LDA predicts that CaCd3Zn2O6 (P3m1) (remark: doubtful: the gap is so narrow that the bands may be crossed or inverted) has a calculated band gap of 0.02 eV.

WC predicts that Mg2SSe (P4/mmm) (-1.5% uniaxial strain along [110]) has a calculated band gap of 2.13 eV.

PBEsol gives SnHfPb2O6 (Pmm2) a calculated band gap of 2.35 eV.

PBE gives an atomically thin sheet of ReMoV2S8 (+1.5% in-plane uniaxial strain perpendicular to the shortest lattice vector) a calculated band gap of 0.00 eV.

HSE06@PBE gives InHF2 (P4/mmm) (-1.5% (001) biaxial strain) a calculated band gap of 2.36 eV.

HSE06@PBE gives AlGa5P6 (P3m1) a calculated band gap of 2.14 eV.

PBEsol predicts that CdIn2Se4 (P-42m) (+1% biaxial strain in the (001) plane) has a calculated band gap of 0.86 eV. Experimentally, unstrained CdIn2Se4 (P-42m) has a band gap of 1.55 eV (photocurrent spectral response in a photoelectrochemical cell).

PBE gives Ni6PtFe (Pmm2) (-1.5% (001) biaxial strain) a calculated band gap of 0.00 eV.

PBE gives Al2CuAg (Pmm2) a calculated band gap of 0.00 eV.

HSE06@PBE gives NaAgLi2H8N4 (C2) (+3.6% uniaxial strain along [001]) a calculated band gap of 3.51 eV.

rev-vdW-DF2 gives Ga2AlN3 (Imm2) (+1.5% biaxial strain parallel to (001), zero out-of-plane strain) a calculated band gap of 2.20 eV. Experiment gives Ga2AlN3 (alloy, P63mc) a band gap of 4.09 eV (film, photoluminescence peak).

GW (G₀W₀@PBE) predicts that Hf3SiO8 (P-43m) (on the lattice of Hf3TiO8) has a calculated band gap of 5.80 eV.

SCAN gives Sn9Si3O16 (C222) a calculated band gap of 1.47 eV.

PBE predicts that V (Im-3m) (+0.5% biaxial strain in the (110) plane) has a calculated band gap of 0.00 eV. Experimentally, unstrained V (Im-3m) has a band gap of 0 eV (a metal, no gap).

LDA gives zinc blende ZnSe (F-43m) (-3% (001) biaxial strain) a calculated band gap of 0.89 eV. Experiment gives unstrained ZnSe (F-43m) a band gap of 2.67 eV (300 K, direct).

PBE0@PBE predicts that ZnCd2S2Se (I-4m2) has a calculated band gap of 2.72 eV.

PBE predicts that 1T-HfS2 has a calculated band gap of 0.81 eV. As measured, it has a band gap of 1.9 eV.

HSE06 predicts that TiMoTe4 (P4/mmm) has a calculated band gap of 0.00 eV.

PBE gives TaLiO3 (P4/mbm) a calculated band gap of 2.39 eV. As measured, TaLiO3 (R3c) has a band gap of 4.8 eV.

PBEsol gives cubic perovskite KMnF3 (Pm-3m) (on the lattice of RbMnF3) a calculated band gap of 2.33 eV.

LDA gives PbGePAs (R3m) (on the lattice of PbSnPAs) (remark: doubtful: the gap is so narrow that the bands may be crossed or inverted) a calculated band gap of 0.02 eV.

r²SCAN gives Cd6SeTe5 (P2/m) a calculated band gap of 0.00 eV.

HSE06 predicts that AlSc2N3 (Immm) has a calculated band gap of 1.54 eV.

RPBE gives CdTm (Pm-3m) (keeping the TmZn lattice) a calculated band gap of 0.00 eV.

HSE06@PBE predicts that SnZrSr2O6 (Fm-3m) has a calculated band gap of 5.90 eV.

r²SCAN predicts that Si3CGe2 (Imm2) (uniaxial [010] strain of +2%) has a calculated band gap of 0.00 eV.

PBEsol predicts that Al5In2AsSb4P2 (Cm) (uniaxial [100] strain of -0.5%) has a calculated band gap of 0.51 eV.

HSE06 gives TiHfSe4 (Pc) (keeping the HfTiS4 lattice) (remark: doubtful: the step to a band edge, which was taken from another method's bands, may not hold here) a calculated band gap of 0.62 eV.

HSE06@PBE predicts that Ga2InN3 (Cm) has a calculated band gap of 1.76 eV.

WC predicts that CuScSTe (Pmm2) has a calculated band gap of 0.00 eV.

PBE0 predicts that HfTiSn3S5Se5 (P3m1) (-2.25% biaxial strain in the (0001) plane, other dimensions held) has a calculated band gap of 1.13 eV.

PBEsol gives CuBa2O2Cl (R-3m) (+2% (0001) biaxial strain) a calculated band gap of 2.21 eV.